Computed values

Within DFT-PBEsol, 4H-SrMnO3 (remark: not the ground state) is found to have a cell volume per atom of 11.5 Å³/atom. In experiments on it, the volume is 11.64 Å³/atom (diffraction).
Within DFT-PBE, HfZrTi2S8 (Amm2, orthorhombic) (remark: doubtful: the gap is so narrow that the bands may be inverted) is found to have a direction-averaged hole mass mh (harmonic mean) of 0.253 mₑ.
Within DFT-PBE, NiTi austenite is found to have a DOS near EF (about ±0.2 eV) of 1.412 states/eV per atom and an average vF of 3.344 10⁵ m/s.
Within DFT-PBEsol, MgCu2Se2 (P-4m2, tetragonal) ([100] axis strained uniaxially by +1%) is found to have a calculated electronic band gap of 0.00 eV.
Within r2SCAN+rVV10, rock-salt TiN is found to have a cell volume per atom of 9.5 Å³/atom. Measurements on TiN (Fm-3m) find a volume of 9.49 Å³/atom (diffraction).
Within PBE+D3(BJ), MoReSSe3 (P3m1, trigonal) is found to have a DOS near EF (about ±0.2 eV) of 0.578 states/eV per atom.
Cu2Sc3GaO8 (R-3m, rhombohedral) (+1.5% isotropic strain within the (11-20) plane) was studied in DFT-PBE, where its cell length c equals 15.00 angstrom, its volumetric mass density equals 4.549 g/cm3, its mean distance to the closest neighbouring atom equals 2.046 angstrom, its shortest Cu–neighbor distance in the first coordination shell equals 2.009 angstrom, its d_max from Cu to its first coordination shell equals 2.112 angstrom and its lattice strain perpendicular to the (11-20) planes equals -1.529 %.
Within TASK, CdCl2 (R-3m, rhombohedral) is found to have a calculated electronic band gap of 5.40 eV. Experimentally, CdCl2 (R-3m) has a band gap of 6.4 eV (single crystal, near-normal-incidence reflectance).
Within DFT-PBEsol, TiSi5C5Sn (Pm, monoclinic) is found to have a DOS near EF (about ±0.4 eV) of 0.243 states/eV per atom.
beta-Zn2P2O7 (C2/m, monoclinic) was studied in DFT-PBE, where its calculated Eg^dir equals 4.159 eV.
Within PW91, Pt2Si3 (P-3m1) is found to have a DOS near EF (about ±0.2 eV) of 0.432 states/eV per atom.
Fe3Ni3Se8 (C2/m, monoclinic) (-4.5% isotropic strain within the (001) plane) was studied in optB88-vdW, where its calculated electronic band gap equals 0.00 eV.
Within PBE+D3(BJ), MgPb (P4/mmm, tetragonal) (+1.2% isotropic strain within the (001) plane) is found to have a cell volume per atom of 25.2 Å³/atom.
Within HSE06@PBE, CaZn2As2 (P-3m1) is found to have a calculated electronic band gap of 1.17 eV.
ZnTe (R3m, rhombohedral) was studied in Stillinger-Weber (force field), where its cell volume per atom equals 28.4 Å³/atom. Measurements on ZnTe (F-43m) find a volume of 28.22 Å³/atom (diffraction).
InGaAlSb3 (Imm2, orthorhombic) was studied in DFT-PBEsol, where its a-axis length equals 4.434 angstrom, its b-axis lattice constant equals 4.442 angstrom, its cell length c equals 18.70 angstrom, its volumetric mass density equals 5.202 g/cm3, its mean distance to the closest neighbouring atom equals 2.690 angstrom and its shortest Al–neighbor distance in the first coordination shell equals 2.672 angstrom.
Within DFT-PBEsol, NaLiFe4O6 (P-3m1) is found to have a DOS near EF (about ±0.4 eV) of 0.569 states/eV per atom, a spin polarization near EF of -58.67 % and a maximum local spin moment of 3.805 μ_B.
SnTi2CGe2 (P3m1) was studied in rev-vdW-DF2, where its ΔHf equals 0.15 eV atom⁻¹.
Within DFT-PBEsol, NaPdPSe4 (I4/mcm, tetragonal) ((100) in-plane biaxial strain of -1.5%, no out-of-plane cell relaxation) is found to have a mean distance to the closest neighbouring atom of 2.380 angstrom, a shortest Pd–neighbor distance in the first coordination shell of 2.433 angstrom and a d_max from Pd to its first coordination shell of 2.433 angstrom.
A two-dimensional (2D) nanosheet of PbZrBr6 (both in-plane lattice constants changed by +1.5%) was studied in DFT (r2SCAN), where its calculated electronic band gap equals 3.13 eV.
Within PET-MAD-S 1.6 (machine-learned potential), ZrN (P63/mmc, hexagonal) (-0.5% isotropic strain within the (11-20) plane) (remark: without LO-TO splitting) is found to have a maximum zone-center phonon frequency (no LO-TO splitting) of 639 cm^-1.
Within rSCAN, DyBi2O4Cl (P4/mmm, tetragonal) is found to have a magnetic moment per atom of 0.62 Bohr magnetons per atom.
Within DFT (r2SCAN), InGaN2 (P3m1, trigonal) (+3% isotropic strain within the (11-20) plane) (remark: doubtful: the gap is so narrow that the bands may be inverted) is found to have a CBM effective mass of 0.06 mₑ.
A two-dimensional (2D) nanosheet of PtSSe was studied in DFT-PBEsol (remark: doubtful), where its ionization energy equals 6.04 eV.